PBEsol gives RuCo2Ni (space group P-6m2) a density of states within about 0.4 eV of the Fermi level of 1.250 states/eV per atom, a spin polarisation near the Fermi level of -27.01 % and a largest spin moment on one atom of 1.345 μB.
PBEsol predicts that a neutral H interstitial in Sr6AgIn (space group C2/m) (32-atom cell, from the pure elements) has a defect formation energy of -0.72 eV.
r²SCAN predicts that a hafnium-on-tantalum substitution (3-fold site) in Ta3InB2 (space group P63/mmc) (1 in every 18 substituted) has a lattice constant a of 3.281 Å, a lattice constant c of 19.44 Å, a mean distance from the doped site to its 3 nearest neighbours of 2.285 Å and a change in volume per atom of 0.728 %.
r²SCAN predicts that a cadmium-on-iron substitution in Sc2FeS4 (space group I41/amd) (1 in every 4 substituted) has a net spin moment of the cell of 12 μB and a largest spin moment on one atom of 3.460 μB.
PBEsol predicts that BaAuGe2 (space group Cmcm) has a lowest optical phonon at the zone centre (negative if imaginary) of 50.89 cm⁻¹.
PBEsol predicts that Heusler NbCo2Al (remark: doubtful) has a spin polarisation near the Fermi level of 9.79 %.
r²SCAN predicts that ZrPdIn5 (space group P4/mmm) has an energy of formation of -0.34 eV per atom.
MACE-MPA-0 (machine-learned potential) gives TiVWMn (space group F-43m) a bulk modulus of 205 GPa.
r²SCAN predicts that the (10-11) surface plane of BaBi2O6 (space group P-31m) (11.1 Å slab) has a calculated band gap of 1.59 eV. Experimentally, bulk BaBi2O6 (P-31m) has a band gap of 2.6 eV (powder, 295 K, diffuse reflectance).
HSE06 predicts that a neutral vacant indium site (site 1 of 2) in MgIn2HfO6 (space group R3) (40-atom supercell, referenced to the pure elements) (remark: doubtful: it includes the strain energy of another functional's geometry) has a defect formation energy of 8.34 eV.
r2SCAN+D3(BJ) predicts that TaMoS2Se2 (space group P2/m) has a density of states within about 0.4 eV of the Fermi level of 0.473 states/eV per atom.
PBEsol gives the (001) surface of ZrTa5Mo6 (space group Immm) (6.8 Å film) a surface energy of 3.05 J/m².
PBEsol predicts that Zn5S2SeTe2 (space group I-4m2) has a volume of 23.1 Å³ per atom.
HSE06 gives a neutral vacant zirconium site (8-fold site) in Zr3RuFe2 (space group P4/mmm) (24-atom supercell) a density of states within about 0.4 eV of the Fermi level of 0.401 states/eV per atom, a spin polarisation near the Fermi level of 10.44 %, a net spin moment of the cell of 12.98 μB and a largest spin moment on one atom of 2.532 μB.
PBEsol predicts that a neutral Zr vacancy in Y2ZrO5 (space group C2/c) (32-atom cell, from the pure elements) (remark: doubtful: the cell, or its vacuum, may be too small for this result) has a defect formation energy of 15.29 eV.
r²SCAN gives neutral gallium on the gold site (site 1 of 3) in Sr2Au4Ga3Al (space group P-4m2) (30-atom supercell) a density of states within about 0.4 eV of the Fermi level of 0.405 states/eV per atom.
PBEsol gives ordered In0.4Al0.6As (space group Cm) a mean electron mass of 0.06 electron masses.
PBEsol gives a cadmium-on-silicon substitution in β-Sr2SiO4 (space group P21/c) (1 in every 4 substituted) (remark: doubtful: two programs disagree under PBEsol) a net spin moment of the cell of 2 μB and a largest spin moment on one atom of 0.538 μB.
SOGGA gives DyRu3B2 (space group P6/mmm) a density of states within about 0.4 eV of the Fermi level of 1.387 states/eV per atom, a spin polarisation near the Fermi level of -53.59 % and a largest spin moment on one atom of 4.767 μB.
HSE06 gives a freestanding sheet of CrGaSe3 (space group P21/m) (2-layer slab) an ionization potential of 5.95 eV.
HSE06 predicts that CaMg2CdSe4 (space group I4/mmm) has a calculated band gap of 2.00 eV.
r2SCAN+D3(BJ)-ATM gives Au substituting for Cu (site 3 of 9) in Pd2AgCu9Sn4 (space group Pm) (1 in 18) a density of states within about 0.4 eV of the Fermi level of 0.285 states/eV per atom.
PBEsol predicts that a magnesium-on-titanium substitution in TiRhCo4 (space group F-43m) (1 in every 4 substituted) (remark: doubtful) has a density of states within about 0.4 eV of the Fermi level of 1.232 states/eV per atom, a spin polarisation near the Fermi level of -57.91 %, a net spin moment of the cell of 25.54 μB and a largest spin moment on one atom of 1.605 μB.
PET-OMat-S (machine-learned potential) predicts that a neutral vacant nickel site (site 1 of 3) in V3Ni5 (space group Pbam) (32-atom host supercell, Ni-rich regime) has a defect formation energy of 2.09 eV.